First-principles data

RuNi3Ge2Si2 [Pm] (under biaxial strain of -3% in the (001) plane) was studied in GGA-PBEsol, where its a-axis lattice constant equals 5.322 Å, its b equals 3.010 Å, its lattice constant c equals 6.226 Å, its calculated density equals 7.969 g/cc, its average nearest-neighbor distance equals 2.313 Å and its smallest first-neighbour distance of germanium equals 2.329 Å. PtCoGeSi [Pm] (under biaxial strain of +1.5% in the (100) plane) was studied in GGA-PBEsol, where its a-axis lattice constant equals 5.260 Å, its b equals 3.481 Å, its lattice constant c equals 6.100 Å, its calculated density equals 10.55 g/cc, its average nearest-neighbor distance equals 2.338 Å and its smallest first-neighbour distance of silicon equals 2.281 Å. Hf2AuAl3 [R-3m] (+1.2% biaxial strain in the (11-20) plane) was studied in LDA, where its a-axis lattice constant equals 5.280 Å, its lattice constant c equals 12.73 Å, its calculated density equals 10.39 g/cc, its average nearest-neighbor distance equals 2.750 Å, its smallest first-neighbour distance of hafnium equals 3.037 Å and its distance from Hf to its farthest first-shell neighbor equals 3.265 Å. Experimentally, unstrained CdI2 (P-3m1 polytype with c = 20.52 A) has a = 4.24, c = 20.52 Å. Experimentally, unstrained CdI2 (α (C6), P-3m1) has a density of 5.67 g/cm³. Within PBE+D3(BJ), 6H-CdI2 [P-3m1] (+1.5% biaxial strain in the (0001) plane) is found to have an a-axis lattice constant of 4.305 Å, a lattice constant c of 20.26 Å, a calculated density of 5.611 g/cc, an average nearest-neighbor distance of 3.012 Å, a smallest first-neighbour distance of cadmium of 3.012 Å and a distance from Cd to its farthest first-shell neighbor of 3.012 Å. Na2Ag3Cl5 [C2/m] (under biaxial strain of -1% in the (100) plane) was studied in GGA-PBEsol, where its a-axis lattice constant equals 13.03 Å, its b equals 3.886 Å, its lattice constant c equals 9.314 Å, its calculated density equals 4.393 g/cc, its average nearest-neighbor distance equals 2.728 Å and its smallest first-neighbour distance of sodium equals 2.758 Å. Experiment gives unstrained HfS2 (CdI2 type, P-3m1) a = 3.625, c = 5.846 Å. Experiment gives unstrained HfS2 (P-3m1) a density of 6.03 g/cm³. 1T-hafnium disulphide [P-3m1] (under biaxial strain of -1% in the (0001) plane) was studied in PBE+D3(BJ), where its a-axis lattice constant equals 3.569 Å, its lattice constant c equals 5.768 Å, its calculated density equals 6.332 g/cc, its average nearest-neighbor distance equals 2.534 Å, its smallest first-neighbour distance of hafnium equals 2.534 Å and its distance from Hf to its farthest first-shell neighbor equals 2.534 Å. Within LDA, a sheet of ZrAsBr is found to have an a-axis lattice constant of 3.736 Å, an average nearest-neighbor distance of 2.655 Å, a height difference Δz between the highest and lowest atoms of 3.222 Å, a smallest first-neighbour distance of zirconium of 2.568 Å and a distance from Zr to its farthest first-shell neighbor of 2.827 Å. Zr4Mo5Mn3 [P63/mmc] was studied in GGA-PBE, where its a-axis lattice constant equals 5.294 Å and its lattice constant c equals 16.82 Å. As measured, GeO2 (P3121) has a = 4.986, c = 5.647 Å (hexagonal) and a density of 4.228 g/cm³ (hexagonal, α-quartz type). Within GGA-PBEsol, α-quartz GeO2 [P3121] is found to have an a-axis lattice constant of 4.988 Å, a lattice constant c of 5.692 Å, a calculated density of 4.250 g/cc and an average nearest-neighbor distance of 1.754 Å. In experiments on Sn (diamond structure, Fd-3m) at ambient pressure, a = 6.489 Å. In experiments on Sn (grey tin, Fd-3m) at ambient pressure, the density is 5.75 g/cm³ (293 K). alpha-tin [Fd-3m] (at 3 GPa) was studied in GGA-PBE, where its a-axis lattice constant equals 6.498 Å, its calculated density equals 5.749 g/cc and its average nearest-neighbor distance equals 2.814 Å. In2NAs [P3m1] (under biaxial strain of -0.5% in the (0001) plane) was studied in GGA-PBEsol, where its a-axis lattice constant equals 3.846 Å, its lattice constant c equals 6.602 Å, its calculated density equals 6.255 g/cc, its average nearest-neighbor distance equals 2.289 Å, its smallest first-neighbour distance of indium equals 2.163 Å and its distance from In to its farthest first-shell neighbor equals 2.287 Å. WMoO5 [Amm2] was studied in GGA-PBEsol, where its a-axis lattice constant equals 3.786 Å, its b equals 3.740 Å, its lattice constant c equals 12.96 Å, its calculated density equals 6.512 g/cc and its average nearest-neighbor distance equals 1.898 Å. Within LDA, AgZn2InSe4 [Pm] (under biaxial strain of -1.2% in the (001) plane) is found to have an a-axis lattice constant of 6.683 Å, a b of 3.998 Å, a lattice constant c of 7.120 Å, a calculated density of 5.843 g/cc, an average nearest-neighbor distance of 2.436 Å and a smallest first-neighbour distance of indium of 2.494 Å. Within GGA-PBE, GeSiCSn [P3m1] is found to have an a-axis lattice constant of 3.750 Å, a lattice constant c of 6.243 Å, a calculated density of 5.054 g/cc and an average nearest-neighbor distance of 2.120 Å. Experimentally, ThN (Fm-3m) has a = 5.159 Å (fcc) and a density of 11.9 g/cm³. NaCl-type thorium mononitride was studied in r²SCAN, where its a-axis lattice constant equals 5.169 Å, its calculated density equals 11.83 g/cc and its average nearest-neighbor distance equals 2.585 Å. In the lab, Cs2Cu2TiSe4 (P42/mcm) at ambient pressure shows a = 5.852 Å (153 K, X-ray diffraction). Cs2Cu2TiSe4 [P42/mcm] (at 1.5 GPa) was studied in GGA-PBEsol, where its a-axis lattice constant equals 5.714 Å, its lattice constant c equals 13.98 Å, its calculated density equals 5.507 g/cc, its average nearest-neighbor distance equals 2.660 Å, its smallest first-neighbour distance of cesium equals 3.564 Å and its distance from Cs to its farthest first-shell neighbor equals 4.166 Å.